Computed values

r²SCAN gives vanadium nitride (P6₃/mmc) a volume of 8.4 Å³ per atom. Experimentally, VN (Fm-3m) has a volume of 8.82 Å³/atom (293 K, diffraction).
r²SCAN predicts that LuNiIn2 (Cmcm) has a volume of 19.8 Å³ per atom.